Simulation summary

hexagonal InAl<sub>3</sub>Se<sub>4</sub> in P6<sub>3</sub>mc (pressurized to 3 GPa) was studied in r2SCAN+D3(BJ), where its cell volume per atom equals 24.0 Å^3/atom. Within TM, hexagonal ZrCuSi in P-6m2 (remark: doubtful: it relaxed to a cell whose proportions differ from the given one's by over 8%) is found to have a cell volume per atom of 15.4 Å^3/atom. Within r²SCAN, full-Heusler TaFe2Al in Fm-3m (at 4 GPa) is found to have a cell volume per atom of 12.4 Å^3/atom. Within LDA, AlSeAt in C2/m is found to have a cell volume per atom of 31.8 Å^3/atom. BeZn3SSe3 in P3m1 was studied in r²SCAN, where its cell volume per atom equals 20.6 Å^3/atom. trigonal Cu<sub>2</sub>AlSi<sub>2</sub> in P-3m1 was studied in MACE-MPA-0 (machine-learned potential), where its cell volume per atom equals 14.9 Å^3/atom. cubic Nb<sub>3</sub>CrC<sub>4</sub> in Pm-3m (+1% (001) biaxial strain) was studied in r²SCAN, where its cell volume per atom equals 11.0 Å^3/atom. Within SCAN, half-Heusler LuPtBi in F-43m is found to have a cell volume per atom of 23.6 Å^3/atom. Within HSE06, rhombohedral BeHgS<sub>2</sub> in R3m is found to have a cell volume per atom of 19.6 Å^3/atom. Within HSE06, orthorhombic Zr<sub>2</sub>Ta<sub>3</sub>Al in Cmmm is found to have a cell volume per atom of 19.2 Å^3/atom. Within HISS, orthorhombic OsPt<sub>5</sub> in Cmmm is found to have a cell volume per atom of 14.7 Å^3/atom. Within HISS, RbAgH2I4 in I222 is found to have a cell volume per atom of 35.3 Å^3/atom. half-Heusler ScPtSb was studied in PBEsol, where its cell volume per atom equals 21.0 Å^3/atom. Within HSE06, rhombohedral Lu<sub>2</sub>CoNi<sub>3</sub> in R-3m is found to have a cell volume per atom of 15.1 Å^3/atom. triclinic SnPb<sub>2</sub>O<sub>4</sub> in P1 (+4.5% (001) biaxial strain) was studied in r2SCAN+rVV10, where its cell volume per atom equals 18.4 Å^3/atom. orthorhombic La<sub>2</sub>Cu<sub>2</sub>In in Immm was studied in PBEsol, where its cell volume per atom equals 22.8 Å^3/atom. As measured, La2Cu2In (P4/mbm) has a volume of 24.39 Å³/atom (diffraction). Within PBEsol, cubic SrMg<sub>4</sub>Sc in F-43m (ε_[110] = +1.6%, uniaxial) is found to have a cell volume per atom of 26.5 Å^3/atom. monoclinic NaAuSrSe<sub>2</sub> in P2/c was studied in PBEsol, where its cell volume per atom equals 26.7 Å^3/atom. Within r2SCAN+D3(BJ)-ATM, orthorhombic Sc<sub>3</sub>VO<sub>4</sub>Br<sub>4</sub> in Fmm2 (pressurized to 6 GPa) is found to have a cell volume per atom of 17.6 Å^3/atom. orthorhombic NbW<sub>4</sub>Mo in Amm2 was studied in r²SCAN, where its cell volume per atom equals 16.1 Å^3/atom. bct Si in I4/mmm (ε_[001] = +0.75%, uniaxial) was studied in LDA, where its cell volume per atom equals 20.9 Å^3/atom. Experiment gives unstrained Si (Fd-3m) a volume of 20.02 Å³/atom (diffraction). K6O2S in P-31m (at 6 GPa) was studied in LDA, where its cell volume per atom equals 21.1 Å^3/atom. rhombohedral Cd<sub>5</sub>SSe<sub>4</sub> in R3m was studied in r2SCAN-L, where its cell volume per atom equals 28.5 Å^3/atom. Within LDA, orthorhombic Ga<sub>3</sub>AlAs<sub>2</sub>Sb<sub>2</sub> in Pmm2 (+0.8% (100) biaxial strain) is found to have a cell volume per atom of 25.3 Å^3/atom.